## CaIrH3 (Cmcm, no. 63)
r²SCAN results
crystal density: 7.59 g cm⁻³
signed distance to the hull of all other phases (positive above): 144 meV per atom
cohesive energy (E_coh): 3.74 eV per atom
DOS at the Fermi level: 0.20 per eV per atom

## AlGeO2N (Cc), (010) surface
r²SCAN results
γ_surf: 1.90 J m-2

## AlAs (100) (Pbam, no. 55)
r²SCAN results
γ_surf: 0.67 J m-2

## NaCoGe2O6 (P-31m, no. 162)
HSE06 results
calculated minimum vertical gap between the valence and conduction bands: 5.12 eV

## BIBO (BiB3O6)
r²SCAN results
V/N: 11.4 Å^3/atom
measured: volume = 11.13 Å³/atom (diffraction)

## FeRu2Al4Si (P4/mmm, no. 123)
r²SCAN results
shear modulus μ: 95 GPa
elastic modulus (E): 243 GPa

## BaSnO2 (P21/c)
HSE06 with spin-orbit coupling where it matters, at 300 K results
HSE06 hole DOS mass: 1.66 m0

## Zr2CoCuGe2 (I-42d, no. 122)
r²SCAN results
shear modulus μ: 81 GPa
elastic modulus (E): 204 GPa

## HfSBr (R3m, no. 160)
r²SCAN+rVV10, from the optical spectrum results
free-carrier plasma energy: 1.65 eV

## ferroelectric LiNbO3 (R3c, no. 161)
r²SCAN results
K_0: 117 GPa
measured: bulk modulus = 114.9 GPa (trigonal, single crystal, 293 K, Hill average of single-crystal constants, adiabatic, resonance)

## S (P3221, no. 154)
r²SCAN, with a whole hole results
X-ray absorption cross section at the first maximum of the sulfur K edge in the full-core-hole approximation: 0.434 Mb
full-core-hole first-peak position in S 1s XAS: 2472.0 eV
energy of the first inflection in the sulfur K-edge XANES in the full core-hole (FCH) approximation: 2471.5 eV
photon energy of the most intense S 1s NEXAFS resonance with a full core hole: 2472.0 eV

## MgBiSb2 (P21/m, no. 11)
r²SCAN+rVV10 results
formation energy: -0.07 eV per atom